Simulation summary

We ran r2SCAN on K2AgF4 (P21/c) (remark: the magnetic order is undecided) and found that its maximum atomic magnetic moment μ_max is 0.56 μ_B, its Js is 0.10 T and its energy of the lowest non-ferromagnetic order relative to the ferromagnetic state is 0.0 meV per magnetic atom. When Ni8Co9Th2 (R-3m, #166) is calculated with r2SCAN, the maximum atomic magnetic moment μ_max is 1.87 μ_B, the Js is 0.85 T, the modulus of the electron spin polarization P(EF) is 58 % and the energy of the lowest non-ferromagnetic order relative to the ferromagnetic state is 171 meV per magnetic atom. We ran r2SCAN+U on Pt3CoO4 (C2/c, #15) and found that its maximum atomic magnetic moment μ_max is 2.54 μ_B, its Js is 0.00 T, its modulus of the electron spin polarization P(EF) is 0.0 % and its energy of the lowest non-ferromagnetic order relative to the ferromagnetic state is -20 meV per magnetic atom. We ran r2SCAN on Al3FeZr2 (R-3m, #166) and found that its maximum atomic magnetic moment μ_max is 2.60 μ_B, its Js is 0.19 T, its modulus of the electron spin polarization P(EF) is 23 % and its energy of the lowest non-ferromagnetic order relative to the ferromagnetic state is 25 meV per magnetic atom. We ran r2SCAN on Co3SrO6 (C2/m, #12) (remark: the magnetic order is undecided) and found that its maximum atomic magnetic moment μ_max is 0.25 μ_B, its Js is 0.00 T, its modulus of the electron spin polarization P(EF) is 0.0 % and its energy of the lowest non-ferromagnetic order relative to the ferromagnetic state is 0.0 meV per magnetic atom. We ran r2SCAN on NiCu2O4 (R3m, #160) and found that its maximum atomic magnetic moment μ_max is 1.70 μ_B, its Js is 0.00 T and its modulus of the electron spin polarization P(EF) is 0.0 %. We ran r2SCAN on RuSr3NaO6 (R-3c, #167) and found that its maximum atomic magnetic moment μ_max is 1.58 μ_B, its Js is 0.00 T and its energy of the lowest non-ferromagnetic order relative to the ferromagnetic state is -21 meV per magnetic atom. We ran r2SCAN+U on Li3Co2P3O11 (P1, #1) and found that its maximum atomic magnetic moment μ_max is 2.59 μ_B, its Js is 0.00 T and its energy of the lowest non-ferromagnetic order relative to the ferromagnetic state is -3 meV per magnetic atom. Experimentally, IrUGe (Pnma) has an ordered moment of 0.36 μB (TiNiSi type, single crystal, for U, 1.8 K, neutron diffraction). We ran PBE on IrUGe (Pnma, #62) and found that its maximum atomic magnetic moment μ_max is 1.45 μ_B, its Js is 0.00 T, its modulus of the electron spin polarization P(EF) is 0.0 % and its energy of the lowest non-ferromagnetic order relative to the ferromagnetic state is -17 meV per magnetic atom. When PtMn3N (P4/mmm, #123) is calculated with r2SCAN, the maximum atomic magnetic moment μ_max is 3.52 μ_B, the Js is 0.86 T, the modulus of the electron spin polarization P(EF) is 10 % and the energy of the lowest non-ferromagnetic order relative to the ferromagnetic state is -176 meV per magnetic atom. Measurements on BaFeO3 (cubic perovskite, Pm-3m) find a saturation moment per atom of 0.7 μB (powder, in a saturating field, magnetisation). We ran r2SCAN+U on BaFeO3 (Cmcm) and found that its maximum atomic magnetic moment μ_max is 3.05 μ_B, its Js is 0.00 T and its energy of the lowest non-ferromagnetic order relative to the ferromagnetic state is -105 meV per magnetic atom. We ran r2SCAN on BaEuBe2Si2 (P-3m1) and found that its maximum atomic magnetic moment μ_max is 6.71 μ_B, its Js is 0.00 T, its modulus of the electron spin polarization P(EF) is 0.0 % and its energy of the lowest non-ferromagnetic order relative to the ferromagnetic state is -10 meV per magnetic atom.